Computed values

| crystal | space group | system | lab value | functional | remark | result |
|---|---|---|---|---|---|---|
| Sc2Al3B3N8 | Pm | at 4 GPa | - | r²SCAN | - | lattice parameter a 5.417 Å; unit-cell edge length b 2.982 Å; c 9.237 Å; mass density 3.510 g/cm³; mean distance to the closest neighbouring atom 1.712 Å; shortest Sc–neighbor distance in the first coordination shell 1.995 Å |
| orthorhombic CoMnB2 | Amm2 | - | - | GGA-PBE | - | density of states N(E) averaged over approximately EF ± 0.2 eV 0.713 states/eV per atom; average Fermi velocity 2.181 10⁵ m/s; spin polarization near EF -37.31 %; maximum spin magnetic moment on a single atom 1.646 μB |
| tetragonal Ni2PBr | P-4m2 | - | - | HSE | - | calculated Eg^dir 0.945 eV |
| cubic Cs2SeBr6 | Fm-3m | - | - | r²SCAN | - | mass density 4.258 g/cm³; mean distance to the closest neighbouring atom 2.873 Å; lattice parameter a 10.87 Å; mean Cs-site bond distance (CN = 12) 3.846 Å |
| wurtzite SiC | - | B4-type starting model | - | GGA-PBEsol | - | energy relative to zinc blende 2.01 meV/atom |
| Na3BN2 | P21/c | - | - | HSE06@PBE | - | calculated Eg^dir 3.036 eV |
| orthorhombic PbSc2S4 | Pnma | +1% [001] uniaxial strain | PbSc2S4 (Pnma): a = 11.659, b = 3.753, c = 13.693 Å (diffraction, on the paper's own axes); unstrained PbSc2S4 (orthorhombic): density 4.711 g/cm³ (X-ray density) | GGA-PBE | - | lattice parameter a 11.73 Å; unit-cell edge length b 3.769 Å; c 13.89 Å; mass density 4.600 g/cm³; mean distance to the closest neighbouring atom 2.647 Å; shortest Sc–neighbor distance in the first coordination shell 2.563 Å |
| cubic BiFeSrBaO6 | F-43m | external pressure of 2 GPa | - | HSE | not the ground state | total magnetic moment per atom 0.31 μB/atom |